{"compound": "Al3GaS4Te2", "space_group": "Cm", "method": "PET-OMAD-S (machine-learned potential)", "V/N [Å3/atom]": 25}
{"compound": "W5RuNi2", "space_group": "P-4m2, #115", "method": "PET-OMat-S (machine-learned potential)", "ΔEf [eV atom⁻¹]": 0.1}
{"compound": "C32H22Br2O2", "space_group": "P-1", "method": "HSE06+D3(BJ)", "calculated VBM–CBM gap [eV]": 3.7}
{"compound": "ZnHgV2O7", "space_group": "C2, #5", "system": "C2 order with 100% unlike pairs", "method": "DFT-PBEsol", "V/N [Å3/atom]": 13}
{"compound": "AuSbSn", "space_group": "R-3m", "method": "DFT-PBEsol", "ΔEf [eV atom⁻¹]": -0.1}
{"compound": "RuCo2Ir2ZnGa2", "space_group": "P4mm, #99", "method": "DFT-PBEsol", "ΔEf [eV atom⁻¹]": -0.1}
{"compound": "TlInCuCl2Br2", "space_group": "Cmcm, #63", "method": "PBEsol+DMFT", "max. long-lived d moment (PM state) [μB]": 0.001, "highest instantaneous on-site magnetic moment of the d electrons [μB]": 0.150, "m*/m_band": 1.000}
{"compound": "CsHI2", "space_group": "I4/mcm, #140", "method": "DFT-PBEsol", "static dielectric constant κ": 7}
{"compound": "In2Ga2STe5", "space_group": "Cm", "method": "DFT-HSE06", "calculated minimum direct band gap [eV]": 0.721}
{"compound": "MnCu4In3", "space_group": "P3m1, #156", "method": "DFT-PBEsol", "density of states N(E) averaged over approximately EF ± 0.2 eV [states/eV per atom]": 0.411, "spin polarisation of the electronic states near the Fermi level [%]": -15.61, "highest spin moment of any atom [μB]": 3.536}
{"compound": "VHg", "space_group": "R-3m, #166", "method": "WC", "remark": "not the ground state; doubtful: it includes the strain energy of another functional's geometry", "structural energy difference relative to the P21/m form [meV atom⁻¹]": 210.5}
{"compound": "Ca2InAgTe4", "space_group": "P2/m, #10", "method": "DFT-PBEsol", "density of states N(E) averaged over approximately EF ± 0.2 eV [states/eV per atom]": 0.241}
{"compound": "Mg3MnO4", "space_group": "Pmmm", "method": "optB86b-vdW", "remark": "doubtful: it includes the strain energy of another functional's geometry", "ΔEf [eV atom⁻¹]": -2.6}
{"compound": "AlSbSe", "space_group": "P21/m", "method": "r2SCAN+D3(BJ)", "hole eff. mass (directional harmonic avg.) [mₑ]": 0.963, "Hill shear modulus [GPa]": 12.79, "E_VRH [GPa]": 31.55, "VRH Poisson's ratio": 0.233}
{"compound": "Zr2SSe3", "space_group": "Pm, #6", "method": "rev-vdW-DF2", "calculated minimum direct band gap [eV]": 0.523}
{"compound": "C2N4O4S3", "space_group": "C2/c, #15", "measured": "volume = 15.61 Å³/atom (293 K, diffraction)", "method": "rVV10", "V/N [Å3/atom]": 15}
{"compound": "C52H46O4", "space_group": "P-1, #2", "system": "at 2 GPa", "measured": "C52H46O4 (P-1) at ambient pressure: volume = 9.51 Å³/atom (100 K, diffraction)", "method": "r2SCAN+D3(BJ)", "remark": "doubtful: the cell isn't fully relaxed", "V/N [Å3/atom]": 8}
{"compound": "Nb2RuAl3", "space_group": "P63/mmc, #194", "method": "DFT-HSE06", "V/N [Å3/atom]": 15}
{"compound": "La3Cd4", "space_group": "Immm", "method": "SOGGA", "remark": "doubtful", "density of states N(E) averaged over approximately EF ± 0.2 eV [states/eV per atom]": 1.013}
{"compound": "SrLaPt2P2", "space_group": "P-3m1, #164", "system": "+1% biaxial strain in the (0001) plane", "method": "MS-PBEl", "V/N [Å3/atom]": 22}
{"compound": "Ag3PSe4", "space_group": "Pmn21, #31", "system": "+3% biaxial strain in the (001) plane", "method": "DFT-HSE06", "remark": "doubtful: this method may have relaxed the cell to another structure than the given one", "V/N [Å3/atom]": 26}
{"compound": "AuPd2CuSn2", "space_group": "P3m1", "system": "-0.5% uniaxial strain along [1-100]", "method": "DFT-PBEsol", "density of states N(E) averaged over approximately EF ± 0.2 eV [states/eV per atom]": 0.320, "E_strain [meV atom⁻¹]": 0.100, "σ (uniaxial, tension positive) [GPa]": -0.324}
{"compound": "LiAgBa2Te2F2", "space_group": "P-4m2", "system": "on the lattice of LiAgPb2Te2F2", "method": "PET-MAD-S 1.6 (machine-learned potential)", "Hill shear modulus [GPa]": 28.32, "E_VRH [GPa]": 74.12, "elastic constant C11 [GPa]": 114.4, "elastic constant C12 [GPa]": 43.04, "elastic constant C13 [GPa]": 52.50, "elastic constant C33 [GPa]": 70.39}
{"compound": "Ca2NiN2", "space_group": "C2/m, #12", "method": "HISS", "remark": "doubtful", "calculated VBM–CBM gap [eV]": 0.9}